When pretulite (scandium phosphate) is calculated with vdW-DF-cx, the theoretical min. direct gap is 4.95 eV.

In the lab, Tl3TaS4 (I-43m) shows an optical gap of 2.6 eV (optical transmittance edge). When Tl3TaS4 (I-43m) (on the r2SCAN+rVV10 structure) is calculated with G0W0@PBE, the theoretical min. direct gap is 3.48 eV.

Experiment gives Y3Sc2Al3O12 (Ia-3d) a band gap of 6.0 eV (garnet, 298 K). We ran G0W0@HSE06 on yttrium scandium aluminum garnet (Ia-3d) (at the r²SCAN equilibrium geometry) and found that its theoretical min. direct gap is 7.49 eV.

We ran rVV10 on Cu2O(SO4) (C2/m) and found that its theoretical min. direct gap is 0.43 eV.

We ran vdW-DF2 on iron orthosilicate olivine and found that its theoretical min. direct gap is 0.10 eV.

When zinc phosphorus trisulfide (C2/m) is calculated with HSE06, the theoretical min. direct gap is 3.69 eV.

Measurements on Ag8GeS6 (Pna21) find a band gap of 1.39 eV (single crystal, photocurrent quantum yield spectra). When argyrodite Ag8GeS6 (at the r²SCAN equilibrium geometry) is calculated with B3LYP, the theoretical min. direct gap is 1.88 eV.

Measurements on LiLuF4 (I41/a) find a band gap of 11.0 eV (scheelite). When lithium lutetium fluoride (I41/a) is calculated with r2SCANh, the theoretical min. direct gap is 9.57 eV.

When chalcopyrite AgFeSe2 is calculated with r2SCAN-L, the theoretical min. direct gap is 0.74 eV.

Measurements on LiCl (Fm-3m) find a band gap of 9.5 eV (approximate, exciton absorption not clearly separated, optical absorption). We ran r2SCAN0 on rocksalt lithium chloride (Fm-3m) (at the r²SCAN equilibrium geometry) and found that its theoretical min. direct gap is 9.05 eV.

In the lab, RbF (Fm-3m) shows a band gap of 10.3 eV (NaCl structure). When rocksalt rubidium fluoride is calculated with vdW-DF3-opt2, the theoretical min. direct gap is 5.68 eV.

Experiment gives Rh2S3 (Pbcn) a band gap of 0.8 eV (300 K, thermal activation). We ran HSE06 on Rh2S3 (Pbcn) and found that its theoretical min. direct gap is 1.19 eV.

When vacancy-ordered double perovskite cesium tellurium bromide (structure from r2SCAN with the rVV10 vdW correction) is calculated with HISS, the theoretical min. direct gap is 3.02 eV.

When Cs3Nb2AsSe11 (Cc) is calculated with PBEsol, the theoretical min. direct gap is 1.23 eV.

We ran LC-ωPBE on K2S (Fm-3m) (on the r2SCAN+rVV10 structure) and found that its theoretical min. direct gap is 8.45 eV.

In the lab, Li4GeS4 (Pnma) shows a band gap of 4.13 eV (orthorhombic). We ran optB86b-vdW on thio-LISICON Li4GeS4 and found that its theoretical min. direct gap is 2.48 eV.

We ran HSE06 on rocksalt cesium fluoride (at the r²SCAN equilibrium geometry) and found that its theoretical min. direct gap is 7.53 eV.

In the lab, AgGaO2 (β, cristobalite structure, Pna21) shows a band gap of 2.18 eV. We ran PBE+D3 on alpha-AgGaO2 (R-3m) and found that its theoretical min. direct gap is 1.76 eV.

In experiments on CuCl (F-43m), the band gap is 3.39 eV (2 K). When nantokite (copper(I) chloride) (at the r²SCAN equilibrium geometry) is calculated with DD-RSH-CAM with spin-orbit coupling, the theoretical min. direct gap is 4.15 eV.

We ran MS2 on KInS2 (C2/c) and found that its theoretical min. direct gap is 2.56 eV.

In the lab, RbSb (P212121) shows a band gap of 0.88 eV. When RbSb (P212121) (structure from r2SCAN with the rVV10 vdW correction) is calculated with DD-r2SCANH with spin-orbit coupling, the theoretical min. direct gap is 1.40 eV.

When Zn2GeO4 (R-3) is measured, the band gap is 4.6 eV (willemite). We ran PBE0 on rhombohedral zinc germanate (at the r²SCAN equilibrium geometry) and found that its theoretical min. direct gap is 4.79 eV.

Experimentally, CsCuS6 (P-1) has a band gap of 2.2 eV. We ran r2SCAN0 on CsCuS6 (P-1) and found that its theoretical min. direct gap is 3.14 eV.

As measured, CaAlSiN3 (Cmc21) has an optical gap of 5.3 eV (powder, absorption edge, approximate, diffuse reflection). When CaAlSiN3 (Cc) (on the r2SCAN structure) is calculated with B3LYP, the theoretical min. direct gap is 5.16 eV.

In the lab, MgWO4 (P2/c) shows an optical gap of 4.17 eV (at an unstated temperature, by ultraviolet–visible spectroscopy, on a sample made by solid-state reaction). We ran HSE06+D3 on wolframite-type magnesium tungstate (P2/c) and found that its theoretical min. direct gap is 5.07 eV.

Experimentally, Cu2ZnGeSe4 (I-4) has a band gap of 1.38 eV (powder, diffuse reflectance). We ran PBEsol-1/2 on kesterite copper zinc germanium selenide (at the r²SCAN equilibrium geometry) and found that its theoretical min. direct gap is 0.74 eV.

As measured, SmNbO4 (C2/c) has a band gap of 4.95 eV (monoclinic fergusonite, powder, UV-vis diffuse reflectance). When fergusonite samarium niobate is calculated with PBE+D3 (remark: 4f levels left out), the theoretical min. direct gap is 3.81 eV.

Measurements on NaSbS2 (alloy, Fm-3m) find a smallest direct gap of 2.0 eV (film, optical absorption). When monoclinic sodium antimony disulfide is calculated with PBE0, the theoretical min. direct gap is 2.31 eV.

In experiments on Ba5In4Te4S7 (Imm2), the band gap is 2.13 eV (optical absorption edge). We ran PBE0 on Ba5In4Te4S7 (Imm2) (structure from r2SCAN with the rVV10 vdW correction) and found that its theoretical min. direct gap is 2.70 eV.

When CsBa2SnS4Cl (P21/c) (on the r2SCAN+rVV10 structure) is calculated with an optimally tuned hybrid with spin-orbit coupling, the theoretical min. direct gap is 4.64 eV.

We ran HSE06+D3 on farringtonite magnesium phosphate (P21/c) and found that its theoretical min. direct gap is 7.30 eV.

When antifluorite sodium selenide (structure from r2SCAN with the rVV10 vdW correction) is calculated with HISS, the theoretical min. direct gap is 3.45 eV.